[r²SCAN] Mn4SiB4 (space group Immm) (remark: the magnetic order is undecided): largest atom-resolved magnetic moment = 2.22 μ_B, magnetization = 0.68 T, abs(P(E_F)) = 0.00 %, energy change from FM to the most stable non-FM ordering = -10 meV per magnetic atom
[r²SCAN] pyrochlore Lu2V2O7 (space group Fd-3m): largest atom-resolved magnetic moment = 0.83 μ_B, magnetization = 0.19 T, energy change from FM to the most stable non-FM ordering = 9 meV per magnetic atom [lab value: ordered moment 0.97 μB (powder, for V, 5 K, SQUID saturation moment per V), saturation moment per atom 0.169 μB (pyrochlore, 4.2 K)]
[r2SCAN+rVV10] NiGa2Se4 (space group P-3m1): largest atom-resolved magnetic moment = 1.32 μ_B, magnetization = 0.00 T, energy change from FM to the most stable non-FM ordering = -61 meV per magnetic atom
[r²SCAN] Y10Rh3Pd27 (space group I4) (remark: the magnetic order is undecided): largest atom-resolved magnetic moment = 0.68 μ_B, magnetization = 0.04 T, abs(P(E_F)) = 2 %, energy change from FM to the most stable non-FM ordering = 0.0 meV per magnetic atom
[r2SCAN+U] Ni27Os2O30 (space group P-1): largest atom-resolved magnetic moment = 1.66 μ_B, magnetization = 0.04 T, energy change from FM to the most stable non-FM ordering = -90 meV per magnetic atom
[r2SCAN+rVV10] Ag4CuAl2F12 (space group P-1) (remark: the magnetic order is undecided): largest atom-resolved magnetic moment = 0.79 μ_B, magnetization = 0.00 T, energy change from FM to the most stable non-FM ordering = 0.0 meV per magnetic atom
[r²SCAN] Ta2MoS6 (space group P6_3/mcm): largest atom-resolved magnetic moment = 0.40 μ_B, magnetization = 0.00 T, abs(P(E_F)) = 0.00 %, energy change from FM to the most stable non-FM ordering = -10 meV per magnetic atom
[HSE06] PbCoMnF6 (space group R3): largest atom-resolved magnetic moment = 4.23 μ_B, magnetization = 0.17 T, energy change from FM to the most stable non-FM ordering = -33 meV per magnetic atom
[r²SCAN] MnCo7As23S (space group P1) (remark: the magnetic order is undecided): largest atom-resolved magnetic moment = 1.49 μ_B, magnetization = 0.02 T, energy change from FM to the most stable non-FM ordering = 3 meV per magnetic atom
[r²SCAN] PrFe4As12 (space group Im-3) (remark: 4f moments left out; the magnetic order is undecided): largest atom-resolved magnetic moment = 0.38 μ_B, magnetization = 0.04 T, abs(P(E_F)) = 96 %, energy change from FM to the most stable non-FM ordering = 1 meV per magnetic atom [lab value: ordered moment 1.59 μB (filled skutterudite, for Pr, 2 K, in 0.5 T along [001]), saturation moment per atom 0.1176 μB (filled skutterudite, LaFe4P12 type, single crystal, 0 K, magnetisation)]
[HSE06] Ni3InBi (space group Pnma): largest atom-resolved magnetic moment = 0.12 μ_B, magnetization = 0.03 T
[r2SCAN+U] Mg6MnVO8 (space group Fm-3m): largest atom-resolved magnetic moment = 4.17 μ_B, magnetization = 0.15 T, energy change from FM to the most stable non-FM ordering = -29 meV per magnetic atom
[r²SCAN] Ta3Co20B6 (space group Fm-3m): largest atom-resolved magnetic moment = 1.44 μ_B, magnetization = 0.92 T, abs(P(E_F)) = 65 %, energy change from FM to the most stable non-FM ordering = 28 meV per magnetic atom
[r2SCAN+rVV10] KNaNd4Co4Si4 (space group P4mm) (remark: 4f moments left out): largest atom-resolved magnetic moment = 0.79 μ_B, magnetization = 0.00 T, abs(P(E_F)) = 0.00 %, energy change from FM to the most stable non-FM ordering = -9 meV per magnetic atom
[r²SCAN] Ti5NiCd2 (space group P4mm): largest atom-resolved magnetic moment = 0.33 μ_B, magnetization = 0.00 T, abs(P(E_F)) = 0.00 %, energy change from FM to the most stable non-FM ordering = -5 meV per magnetic atom
[r²SCAN] TaCo3 (space group P6_3/mmc): largest atom-resolved magnetic moment = 0.90 μ_B, magnetization = 0.45 T, abs(P(E_F)) = 93 %, energy change from FM to the most stable non-FM ordering = 7 meV per magnetic atom